W-Nb compound WNb in Cmmm | revPBE | polycrystalline transverse sound velocity: 2.373 km/s | Θ_D (elastic): 308.1 K
indium gallium aluminum phosphide InGaAlP₃ in Imm2 | PBEsol | calculated energy band gap: 1.42 eV
hcp cobalt metal in P6₃/mmc, at 15 GPa | PET-OMat-S (machine-learned potential) | volume per atom: 9.6 A^3/atom; vs observed: Co (P63/mmc) at ambient pressure: volume 11.08 Å³/atom (diffraction)
CsCl-type rhodium aluminide | vdW-DF-C09 | volume per atom: 13.3 A^3/atom
lutetium gallium oxide LuGaO₃ in Cm | PBEsol | volume per atom: 16.3 A^3/atom
NaYOS in P3m1 | PBEsol | lowest zone-center optical phonon frequency (negative if imaginary): 94.63 1/cm
indium aluminum nitride InAl₅N₆ in R3 | PBE | volume per atom: 11.4 A^3/atom
GaAgOSe in R3m, on the lattice of AgGaOS | PBE (remark: doubtful) | average electron speed at the Fermi level: 4.610 10⁵ m/s
silver orthothioarsenite (Ag₃AsS₃) in R3c | PBEsol | E_f: -0.09 eV per atom; vs observed: formation enthalpy -121.4 kJ/mol (powder, 298 K, EMF with solid electrolyte)
lead tin iodide PbSnI₄ in R3̄m, +1% biaxial strain in the (0001) plane | rev-vdW-DF2 | calculated energy band gap: 1.86 eV
iron monoselenide (FeSe) in P6₃/mmc, spins ferromagnetic | MS2 | net magnetization: 0.16 μ_B/atom
TaTe2 in R-3m, +3% uniaxial strain along [11-20], other dimensions held | PBE+D3(BJ) | electronic density of states near the Fermi level (within about 0.2 eV): 0.641 states/eV per atom | average electron speed at the Fermi level: 4.848 10⁵ m/s | energy relative to the unstrained structure: 6.862 meV per atom | uniaxial normal stress (compression negative): 2.866 GPa
BaSrHf2O6 in P4/mmm, +0.8% biaxial strain in the (001) plane | PBE | cell length a: 4.218 Å | unit cell dimension c: 8.339 Å | calculated density: 7.587 g cm⁻³ | mean nearest-neighbour (NN) spacing: 2.264 Å | shortest O–neighbor distance in the first coordination shell: 2.059 Å | longest O–X distance (X = first-shell neighbor): 2.110 Å
mercury zinc telluride Hg₃ZnTe₄ in Cmmm | r2SCAN | volume per atom: 27.8 A^3/atom
Li2Mg4CoAu in R-3m, +2.4% uniaxial strain along [0001], other dimensions held | r2SCAN | electronic density of states near the Fermi level (within about 0.2 eV): 0.507 states/eV per atom
fcc aluminium | PBE | volume per atom: 16.5 A^3/atom; vs observed: volume 16.60 Å³/atom (diffraction)
CuPb₂TeO₆ in I4/m | HSE06 | largest local spin magnetic moment μ_spin: 0.763 Bohr magnetons
Sc-Tl-Bi compound Sc₂TlBi₃ in P6̄m2 | PET-OMat-S (machine-learned potential) (remark: without LO-TO splitting) | ω_max(Γ): 186 1/cm
Co-Rh-Al compound CoRhAl in Pmmm | PBEsol | net magnetization: 0.67 μ_B/atom
strontium europium copper oxide SrEuCuO₄ in I4mm | r2SCAN | net magnetization: 0.87 μ_B/atom
NiAs-type CuSn | PBEsol | electronic density of states near the Fermi level (within about 0.2 eV): 0.312 states/eV per atom | average electron speed at the Fermi level: 11.52 10⁵ m/s
titanium(IV) oxide (TiO₂) in P3₂21, +1.6% uniaxial strain along [1-100] | r2SCAN (remark: doubtful) | orientationally averaged effective hole mass (harmonic average): 1.751 m_e; vs observed: unstrained TiO2 (anatase, I41/amd): hole mass 0.8 m_e
ZrAgZnC2 in I-4m2, at 3 GPa | PBE (remark: without LO-TO splitting) | ω_max(Γ): 636 1/cm
tin hafnium oxide SnHfO₄ in P4̄2₁m, on the lattice of SnGeO4 | PBEsol | mean nearest-neighbour (NN) spacing: 1.963 Å | average distance from the Hf site to its 6 nearest neighbors: 1.996 Å